ScRuH3 (Pm-3m)
functional: r2SCAN+rVV10
magnetic moment per atom: 0.00 μB/atom

TlPSe₂S (No. 71)
functional: hybrid DFT (HSE06)
magnetic moment per atom: 0.00 μB/atom

CsLaZnTe₃ (No. 63)
functional: r2SCAN+rVV10
rigidity modulus: 11 GPa
tensile modulus: 27 GPa

C54 TiSi2 (Fddd)
functional: DFT (PBEsol)
rigidity modulus: 121 GPa
tensile modulus: 288 GPa
experimental value: shear modulus 116.9 GPa (single crystal, Hill average of Nakamura's measured elastic constants), Young's modulus 244 GPa (polycrystal, nanoindentation at 50 mN)

Cu4Sn7S16 (R3m), interstitial Al
functional: a hydrogen-like model (on r2SCAN's band mass)
remark: a hydrogen-like estimate
position of the defect's donor level below E_CBM: 0.01 eV

Zr₃N₄ (No. 62), Tl on the Zr site (TlZr)
functional: r2SCAN, against HSE06's band edges
position of the defect's donor level below E_CBM: 1.64 eV
acceptor level above the VBM: 0.34 eV
trap depth of the deepest defect level, relative to the nearest band edge: 0.34 eV

ordered InTe₀.₅Se₀.₅ (No. 187)
functional: HSE06+D3
magnetic moment per atom: 0.00 μB/atom

YWN3 (C2/c), (110) surface
functional: DFT (r2SCAN)
IP: 5.40 eV

Sr₆Co₄O₁₃ (No. 65), double counting: following, kelvin: 600
functional: PBEsol+DMFT at 600 K
magnetic-ion contribution to the states at the poorer edge of the DMFT gap (0 if there is no gap or a wide band sets it): 0.00 %

ordered Sr₀.₈Ca₀.₂O (No. 87)
functional: r2SCAN+rVV10 for the defects, against the other code's G0W0 band edges
Fermi-level limit for hole doping measured upward from the one-shot GW valence band top: 0.74 eV
n-type pinning energy below the G0W0 conduction band minimum: 0.09 eV

BaGa₂As₂(201̄) (No. 14)
functional: DFT (r2SCAN)
E_surf: 0.60 J/m2

Ti₅Mn₇ (No. 164)
functional: DFT (r2SCAN)
rigidity modulus: 69 GPa
tensile modulus: 151 GPa

CdAlSbTe (Pmm2)
functional: HSE06+D3
V/N: 30.6 Å³/atom

trigonal Mg₃As₂
functional: DFT (r2SCAN)
magnetic moment per atom: 0.00 μB/atom

ZnRuO4 (P2/c)
functional: r2SCAN+U
largest atomic magnetic moment: 0.93 μ_B
saturation magnetization: 0.00 T
min(E_non-FM) − E_FM: -34 meV per magnetic atom

Sb3Se4 (C2/m), (201) surface
functional: r2SCAN+rVV10
E_surf: 0.12 J/m2

NaSi (C2/c), start: r²SCAN
functional: GW (G₀W₀@r2SCAN)
theoretical energy gap: 2.05 eV

Hf₂NbTl (No. 123)
functional: DFT (r2SCAN)
magnetic moment per atom: 0.00 μB/atom

Ca₂RuO₄(001) (No. 61)
functional: DFT (r2SCAN)
IP: 2.73 eV

chalcopyrite LiInS₂
functional: r2SCAN+rVV10
rigidity modulus: 17 GPa
tensile modulus: 46 GPa

K2Ca(SeO3)2 (R-3m)
functional: r2SCAN+rVV10
theoretical energy gap: 4.80 eV

NaInS₂ (No. 166)
functional: hybrid DFT (HSE06)
V/N: 21.0 Å³/atom
experimental value: volume 20.76 Å³/atom (diffraction)

Ba₁₅PbO₄F₂₄ (No. 8)
functional: PBE0
magnetic moment per atom: 0.00 μB/atom

Sc₃Ge₇ (No. 65)
functional: DFT (PBEsol)
ΔE_f: -0.56 eV per atom

Co₂ZrAl (No. 225)
functional: r2SCAN+rVV10
V/N: 13.9 Å³/atom

ordered Hg₀.₂₅Zn₀.₇₅Se (No. 121)
functional: r2SCAN+rVV10
crystal density: 6.19 g/cm³
energy above the lowest-energy combination of other phases: 13 meV/atom
energy of cohesion: 2.75 eV per atom

double perovskite Sr₂ScTaO₆ (No. 14)
functional: HSE06 (on a learned potential's structures, which DFT didn't relax again where its forces were small, with any size correction from that potential's own relaxations, and in HSE06's lattice)
E_m (Cu_i, lowest-barrier path, HSE06): 0.915 eV

Sr₂Mg₁₇ (No. 166), without spin polarization
functional: DFT (r2SCAN)
crystal density: 2.00 g/cm³
energy of cohesion: 1.77 eV per atom
electronic DOS g(E_F): 0.456 per eV per atom

NaNi₄As₃(101) (No. 123), without spin polarization
functional: DFT (r2SCAN)
electron work function: 4.54 eV

LiNbO3-type ZnSnO₃
functional: DFT (r2SCAN)
position of the hole polaron level relative to the valence band edge: 1.02 eV
E_ST(h⁺): 0.37 eV
STH level depth on oxygen: 0.00 eV

G-type Pr₂Si₂O₇
functional: hybrid DFT (HSE06)
crystal density: 4.80 g/cm³
energy above the lowest-energy combination of other phases: -38 meV/atom
experimental value: density 4.9 g/cm³ (α, X-ray density)

Y₆C₂N (No. 12)
functional: DFT (r2SCAN)
V/N: 22.4 Å³/atom